DFT results

formula & symmetry & system & functional & remark & mean atomic volume [Å³ per atom] & experiment \\
\hline
rhombohedral CdSn$_{3}$S$_{2}$Se$_{2}$ & R$\bar{3}$m & (0001) in-plane biaxial strain of +1% & DFT (LDA) & - & 23.4 & - \\
tetragonal Ba$_{2}$TiSnO$_{6}$ & P4/mmm & (001) in-plane biaxial strain of +1.5% & DFT (PBEsol) & - & 13.7 & - \\
MnNiF4 & Cmmm & - & PET-OMat-S (machine-learned potential) & - & 12.6 & - \\
Ti2N2O & Cmc21 & - & DFT (r2SCAN) & - & 16.4 & - \\
orthorhombic Pb$_{3}$HfTi$_{2}$O$_{9}$ & Cmm2 & - & DFT (PBEsol) & - & 13.0 & - \\
Ge2CoZnS4 & P4/mmm & - & DFT (PBEsol) & - & 21.7 & - \\
monoclinic ordered Si$_{0.5}$Sn$_{0.5}$ & Cm & - & PET-OMAD-S (machine-learned potential) & - & 26.5 & - \\
B2 AlNi & - & (111) in-plane biaxial strain of +3% & PET-MAD-S 1.6 (machine-learned potential) & - & 12.3 & unstrained AlNi (Pm-3m): volume = 11.96 Å³/atom (diffraction) \\
hcp elemental tantalum & - & - & DFT (PBE) & - & 18.6 & Ta (P-421m): volume = 18.41 Å³/atom (diffraction) \\
trigonal ordered Ga$_{0.5}$Al$_{0.5}$As & P3m1 & - & DFT (PBE) & - & 23.8 & - \\
orthorhombic FePtPdNi & Pmmm & (010) in-plane biaxial strain of -1.5% & DFT (PBEsol) & - & 12.9 & - \\
AgBiAsI & Pmc21 & - & PET-OMAD-S (machine-learned potential) & doubtful: it relaxed to a cell whose proportions differ from the given one's by over 8% & 28.5 & - \\